crystal	space group	method	heat of formation [eV atom⁻¹]	experimental value
Lu5YNiCu3	P4mm	DFT (PBEsol)	-0.2	-
YFe2B2	I4/mmm	DFT (r2SCAN)	-0.3	-
cristobalite-type PON	I212121	DFT (r2SCAN)	-1.3	PON (alloy, I-42d): formation enthalpy -371.7 kJ/mol (298 K, high-temperature solution calorimetry in sodium molybdate melt)
PdHg2	Fm-3m	DFT (PBEsol)	-0.1	-
Li6BeO4	P63mc	DFT (r2SCAN)	-2.2	-
Si35BC35N	P31m	DFT (r2SCAN)	-0.3	-
Li5AgAs2	R-3m	hybrid DFT (HSE06)	-0.6	-
TaBe3B	Pm-3m	DFT (r2SCAN)	0.4	-